How well do first-principles methods describe SmCd (Pm-3m)?

### Volume
| source | value | notes |
|---|---|---|
| lab | 27.44 Å³/atom | diffraction |
| PBE | 29.77 Å³/atom | calculated |
| SevenNet-l3i5 (machine-learned potential) | 27.93 Å³/atom | calculated |

### Net moment
| source | value | notes |
|---|---|---|
| lab | 0.025 μB | saturation moment per atom, polycrystal, 77 K, magnetization |
| PBEsol | 3.122 μB/atom | calculated |
| r2SCAN | 2.972 μB/atom | calculated |
| WC | 3.009 μB/atom | calculated |
| PBE | 2.999 μB/atom | calculated |

### Lattice constant a
| source | value | notes |
|---|---|---|
| lab | 3.779 Å | CsCl type, 298 K |
| lab | 3.771 Å | diffraction |
| lab | 3.8 Å | diffraction |
| PBE | 3.905 Å | calculated |